Simulation summary

Formula & Space group & Case & Functional & Remark & Result & lab value \\
\hline
strontium tungstate & Ia-3d, #230 & temperature: 300 & r²SCAN+U & - & lattice thermal conductivity along the most conductive direction at room temperature (BTE, r2SCAN+U) 0.91 W/m-K; average lattice thermal conductivity of the isotopically pure crystal at room temperature (BTE, r2SCAN+U) 0.97 W/m-K; r2SCAN+U BTE 4ph share of heat-carrying phonon scattering at room temperature 12.7 %; mean free path at which the normalized cumulative κ_ph reaches 0.5 at room temperature in r²SCAN+U BTE calculations 9.0 nm; lattice thermal conductivity along the a axis at room temperature from the Boltzmann transport equation with r2SCAN+U 0.91 W/m-K; b-axis κ_L at room temperature from the phonon BTE with r2SCAN+U 0.91 W/m-K & SrWO4 (I41/a): thermal conductivity 3.133 W/(m K) (in the basal plane, 303.15 K, laser flash diffusivity with DSC specific heat) \\
Er2Mo2O7 & P1 & - & r²SCAN+U & 4f moments left out & largest local moment 1.66 μ_B; J_s 0.00 T; energetic preference for ferromagnetism over the lowest-lying alternative ordering -4 meV per magnetic atom & - \\
(0 1 0)-oriented TiZrIn4Se10 surface & P1, #1 & - & r²SCAN+rVV10 & - & specific surface energy 0.36 J/m² & - \\
Ni2TbSi2 & I4/mmm, #139 & - & DFT-r2SCAN & 4f moments left out & total magnetic moment per atom 0.00 μB/atom & - \\
SnLu4Ge2O12 & C2/m, #12 & - & DFT-HSE06 & - & calculated VBM–CBM gap 4.65 eV & - \\
LiBeN & P63/mmc & - & HSE06+D3 & - & calculated E_g^dir 5.45 eV; density 2.33 g/cm3; formation energy ΔE_cp relative to the most competing phases 71 meV/atom & - \\
Tl2Si2O5 & Pbcn, #60 & - & DFT-r2SCAN & - & density 5.97 g/cm3; formation energy ΔE_cp relative to the most competing phases 29 meV/atom; cohesive energy 5.36 eV/atom & - \\
platinum diselenide & R-3m, #166 & - & HSE06+D3 & - & electronic part of the relative permittivity (ε_el) 11.94; frequency of the softest optical mode at the Brillouin-zone center 192 1/cm; highest Γ-point phonon frequency including LO–TO splitting 245 1/cm & - \\
MnZrF6 & R-3 & - & r²SCAN+U+rVV10 & - & calculated VBM–CBM gap 4.60 eV & - \\
AlGaMg2Li4 & Cmm2, #35 & - & DFT-r2SCAN & - & total magnetic moment per atom 0.00 μB/atom & - \\
PtRb2Se2 & Immm, #71 & temperature: 300 & r²SCAN+rVV10 & - & c-axis lattice thermal conductivity at room temperature from the Boltzmann transport equation with r2SCAN 5.06 W/m-K & - \\
(2 1 0)-oriented Ta5Sb4 surface & I4/m, #87 & - & DFT-r2SCAN & perhaps lowered by a distortion & specific surface energy 0.98 J/m² & - \\
ZnBe3Se4 & I-42m & - & DFT-HSE06 & - & calculated E_g^dir 3.53 eV; calculated electronic band gap E_g with SOC included 3.38 eV; density 4.59 g/cm3; formation energy ΔE_cp relative to the most competing phases 20 meV/atom & - \\
Sr4PbO5 & I4 & - & DFT-HSE06 & - & calculated VBM–CBM gap 3.77 eV & - \\
AlBe16Pd4Li3 & R3m, #160 & - & DFT-r2SCAN & - & density 4.40 g/cm3; formation energy ΔE_cp relative to the most competing phases 38 meV/atom; cohesive energy 3.87 eV/atom; electronic DOS g(E_F) 0.16 per eV per atom & - \\
(2 0 -1)-oriented Ag5YBa2S6 surface & C2/m, #12 & - & DFT-r2SCAN & - & specific surface energy 0.55 J/m² & - \\
Ga2In2ZnO7 & P6_3mc, #186 & - & DFT-r2SCAN & - & volume per atom 11.6 Å³/atom & - \\
(10-10)-oriented Mn2AgLaSr3O9 surface & P321, #150 & - & DFT-r2SCAN & - & specific surface energy 1.50 J/m² & - \\
Mo2TiC2 & R-3m, #166 & spin-orbit: if heavy & isotropic Eliashberg theory in r²SCAN & - & isotropic Eliashberg T_c 12.8 K & - \\
MgZn2-type Re2Tb & - & - & DFT-r2SCAN & - & shear modulus μ 46 GPa; E 129 GPa & - \\
GaBeAsTe & Pna2_1, #33 & - & DFT-r2SCAN & - & electronic part of the relative permittivity (ε_el) 9.05 & - \\
MgAgLaTeO6 & P2_1, #4 & - & DFT-r2SCAN & - & E_form -2.10 eV/atom & - \\
ZnSr2F2 & I4/mmm, #139 & - & DFT-r2SCAN & - & shear modulus μ 17 GPa; E 43 GPa & - \\
Na8CsBr & P4mm, #99 & - & optB86b-vdW & - & total magnetic moment per atom 0.00 μB/atom & - \\